{"compound": "trigonal Hf2NiCu3Al2", "space_group": "P3m1, trigonal", "system": "Zr-on-Hf substitution (14-fold site), substitution level 1/8", "method": "DFT-HSE06", "density of states within about 0.4 eV of the Fermi level [states/eV per atom]": 0.319}
{"compound": "trigonal HfSnSe2Te2", "space_group": "P3m1, trigonal", "method": "DFT (LDA)", "density of states within about 0.4 eV of the Fermi level [states/eV per atom]": 0.256}
{"compound": "monoclinic Mn6In3GaAl2", "space_group": "Cm, monoclinic", "method": "DFT-r2SCAN", "density of states within about 0.4 eV of the Fermi level [states/eV per atom]": 0.576, "spin polarisation near the Fermi level [%]": -46.31, "largest spin moment on one atom [μB]": 3.650, "energy of mixing from Mn3Ga2Al and Mn3In2Al in the Cmmm structure [meV/atom]": 22.33}
{"compound": "monoclinic CuIn", "space_group": "C2/m, monoclinic", "method": "DFT (LDA)", "density of states within about 0.4 eV of the Fermi level [states/eV per atom]": 0.244}
{"compound": "tetragonal Ti5Si3 (pentatitanium trisilicide)", "space_group": "I4/mcm, tetragonal", "system": "Ge-on-Si substitution (10-fold site), substitution level 1/12", "method": "r²SCAN+rVV10", "density of states within about 0.4 eV of the Fermi level [states/eV per atom]": 0.977}
{"compound": "orthorhombic Ba2AuCu3As4", "space_group": "C222, orthorhombic", "system": "Zn-on-As substitution (site 1 of 3), substitution level 1/12", "method": "GAM", "density of states within about 0.4 eV of the Fermi level [states/eV per atom]": 0.351}
{"compound": "hexagonal Sc2AlN", "space_group": "P6_3/mmc, hexagonal", "system": "C-on-N substitution, with 12.5% carbon", "method": "HSEsol", "density of states within about 0.4 eV of the Fermi level [states/eV per atom]": 0.408}
{"compound": "tetragonal Pt5TlAs", "space_group": "P4/mmm, tetragonal", "system": "neutral Tl monovacancy, simulation box of 28 atoms", "method": "DFT-r2SCAN", "density of states within about 0.4 eV of the Fermi level [states/eV per atom]": 0.469}
{"compound": "cubic Nb6PtAg", "space_group": "Pm-3, cubic", "method": "HSE12", "density of states within about 0.4 eV of the Fermi level [states/eV per atom]": 0.766}
{"compound": "KU2Se6", "space_group": "Immm", "system": "Ta substituting for U, 25% Ta", "method": "DFT-PBEsol", "density of states within about 0.4 eV of the Fermi level [states/eV per atom]": 1.081, "spin polarisation near the Fermi level [%]": 80.04, "net spin moment of the cell [μB]": 6.444, "largest spin moment on one atom [μB]": 1.839}
{"compound": "tetragonal Ca2ScRh7P3", "space_group": "I-4m2, tetragonal", "method": "DFT-PBEsol", "density of states within about 0.4 eV of the Fermi level [states/eV per atom]": 0.615}
{"compound": "Mo3Ir", "space_group": "Pm-3n", "method": "DFT-PBEsol", "density of states within about 0.4 eV of the Fermi level [states/eV per atom]": 1.073}
{"compound": "AuBiOS", "space_group": "Cmme", "method": "BLYP", "density of states within about 0.4 eV of the Fermi level [states/eV per atom]": 0.044}
{"compound": "Ti5TaAl2C4", "space_group": "P-3m1", "method": "r²SCAN+SOC", "density of states within about 0.4 eV of the Fermi level [states/eV per atom]": 0.327}
{"compound": "trigonal Nb3Mo9S6As2Se16", "space_group": "P321, trigonal", "system": "pair in the middle configuration", "method": "DFT-r2SCAN", "density of states within about 0.4 eV of the Fermi level [states/eV per atom]": 0.382}
{"compound": "Cu2Sb-type MnAlGe", "space_group": "P4/nmm", "method": "r²SCAN+rVV10", "density of states within about 0.4 eV of the Fermi level [states/eV per atom]": 0.335, "spin polarisation near the Fermi level [%]": 33.65, "largest spin moment on one atom [μB]": 2.582, "experiment": "ordered moment 1.4 μB (powder, for Mn, neutron diffraction)"}
{"compound": "Sc2AuAg3", "space_group": "P4mm", "system": "In substituting for Au, 1 in 4", "method": "DFT-r2SCAN", "density of states within about 0.4 eV of the Fermi level [states/eV per atom]": 0.314}
{"compound": "tetragonal FeAlGe", "space_group": "I4mm, tetragonal", "system": "Sb-on-Ge substitution, substitution level 1/9", "method": "DFT-PBEsol", "density of states within about 0.4 eV of the Fermi level [states/eV per atom]": 0.367, "spin polarisation near the Fermi level [%]": 8.53, "net spin moment of the cell [μB]": 9.732, "largest spin moment on one atom [μB]": 1.232}
{"compound": "hexagonal TiMoS4", "space_group": "P-6m2, hexagonal", "system": "Nb-on-Ti substitution, with 25% niobium", "method": "r²SCAN+D3(BJ)", "remark": "doubtful: the average over energy may be far from the value at the Fermi level itself, and can even change the other way", "density of states within about 0.4 eV of the Fermi level [states/eV per atom]": 0.316}
{"compound": "Sc5Ge3", "space_group": "P63/mcm", "system": "Al substituting for Ge, 1 in 12", "method": "r²SCAN+D3(BJ)", "density of states within about 0.4 eV of the Fermi level [states/eV per atom]": 0.580}
{"compound": "hexagonal Zr2Ga", "space_group": "P6_3/mmc, hexagonal", "method": "HSEsol", "density of states within about 0.4 eV of the Fermi level [states/eV per atom]": 0.738}
{"compound": "hexagonal TiIr3", "space_group": "P6_3/mmc, hexagonal", "system": "Mo-on-Ti substitution, substitution level 1/6", "method": "r²SCAN+SOC", "density of states within about 0.4 eV of the Fermi level [states/eV per atom]": 0.714}
{"compound": "tetragonal CrPd5P", "space_group": "P4/mmm, tetragonal", "system": "neutral P monovacancy, simulation box of 28 atoms", "method": "DFT (LDA)", "density of states within about 0.4 eV of the Fermi level [states/eV per atom]": 0.815, "spin polarisation near the Fermi level [%]": 59.56, "net spin moment of the cell [μB]": 10.92, "largest spin moment on one atom [μB]": 2.746}
{"compound": "cubic NaIn3", "space_group": "Pm-3m, cubic", "system": "neutral In monovacancy, simulation box of 32 atoms", "method": "DFT-HSE06", "density of states within about 0.4 eV of the Fermi level [states/eV per atom]": 0.354}
{"compound": "trigonal PtPd3Te8", "space_group": "P-3m1, trigonal", "system": "S-on-Te substitution (site 4 of 4), with 4.17% sulfur", "method": "DFT-PBEsol", "density of states within about 0.4 eV of the Fermi level [states/eV per atom]": 0.446}
{"compound": "hexagonal Au4CuSn3", "space_group": "P-6m2, hexagonal", "system": "Cd-on-Cu substitution, substitution level 1/4", "method": "DFT-HSE06", "density of states within about 0.4 eV of the Fermi level [states/eV per atom]": 0.338}
{"compound": "monoclinic Al2PAs", "space_group": "C2/m, monoclinic", "system": "neutral P monovacancy, simulation box of 32 atoms", "method": "DFT-r2SCAN", "density of states within about 0.4 eV of the Fermi level [states/eV per atom]": 0.123}
{"compound": "orthorhombic Ca2Zn3Ga4Si", "space_group": "C222, orthorhombic", "system": "Cd-on-Ga substitution (site 3 of 3), substitution level 1/12", "method": "DFT-HSE06", "density of states within about 0.4 eV of the Fermi level [states/eV per atom]": 0.206}
{"compound": "Ba2IrRh3Ga10", "space_group": "Cm", "method": "DFT-PBEsol", "density of states within about 0.4 eV of the Fermi level [states/eV per atom]": 0.454, "energy of mixing from BaIr2Ga5 and BaRh2Ga5 in the Immm structure [meV/atom]": -0.148}
{"compound": "orthorhombic Ca2Pt3InGa4", "space_group": "C222, orthorhombic", "method": "DFT-HSE06", "density of states within about 0.4 eV of the Fermi level [states/eV per atom]": 0.375}
{"compound": "TiNb3C2P2", "space_group": "P3m1", "system": "Se substituting for P (next to 3 Nb and 3 Ti), 1 in 8", "method": "rev-vdW-DF2", "density of states within about 0.4 eV of the Fermi level [states/eV per atom]": 0.314}
{"compound": "rhombohedral CoPt2Al4", "space_group": "R-3m, rhombohedral", "system": "neutral Pt monovacancy, simulation box of 28 atoms", "method": "r²SCAN+rVV10", "density of states within about 0.4 eV of the Fermi level [states/eV per atom]": 0.242}